Al2TeSe4 [C2/m]
functional: HSE06+D3
computed smallest direct gap: 2.335 eV
hole mass (harmonic mean over directions): 0.716 m_e

Al3ScN4 [R3m], -2.25% (11-20) biaxial strain, out-of-plane dimension fixed
functional: LDA
computed smallest direct gap: 3.166 eV

CsRbO8BrCl [R3m]
functional: evGW0@r2SCAN
computed smallest direct gap: 8.695 eV
median energy of the optical transitions: 17.58 eV

AlSc2Y3N6 [Pmm2]
functional: SCAN
computed smallest direct gap: 0.649 eV

Ag2MgSiTeSe3 [Cm]
functional: LDA
computed smallest direct gap: 0.468 eV

cesium triiodide [R-3m]
functional: DD-r2SCANH
computed smallest direct gap: 4.535 eV
expt.: CsI3 (Pnma): band gap 1.79 eV (single crystal)

Mg2Zn5O7 [Imm2], Imm2 order with 43% unlike pairs
functional: HSE06
computed smallest direct gap: 2.878 eV
energy relative to the Imm2 order with 29% unlike pairs: -2.325 meV/atom

LiBa2O2F [R-3m]
functional: HSE06
computed smallest direct gap: 4.936 eV

C16H8F6O6S2 [P-1], at a pressure of 3 GPa
functional: r2SCAN+D4
computed smallest direct gap: 1.782 eV

Cd2CaP2 [P-3m1], biaxially strained by +2% in the (0001) plane
functional: LDA
computed smallest direct gap: 0.753 eV
expt.: unstrained Cd2CaP2 (P-3m1): band gap 1.58 eV (powder, photoluminescence)

Nb2SbO7F [Cmmm], biaxially strained by +3% in the (001) plane
functional: HSE06
computed smallest direct gap: 3.197 eV
energy relative to the unstrained cell: 34.55 meV/atom
mean in-plane stress, positive in tension: 14.68 GPa

C16H12N2O8PtS4 [P-1], at a pressure of 4 GPa
functional: HSE06+D3(BJ)
remark: doubtful: the cell isn't fully relaxed
computed smallest direct gap: 2.117 eV

Ge2N2O [Cmc21], ε = +2% along [010], all other strain components zero
functional: LDA
computed smallest direct gap: 3.301 eV

silicon tetrabromide [C2/c], at a pressure of 8 GPa
functional: SCAN0
computed smallest direct gap: 6.386 eV

ZrSrTeO6 [P312], at a pressure of 9 GPa
functional: DD-r2SCANH
computed smallest direct gap: 6.102 eV
median energy of the optical transitions: 12.95 eV

CS14 [R-3m], at a pressure of 6 GPa
functional: r2SCAN0
computed smallest direct gap: 4.040 eV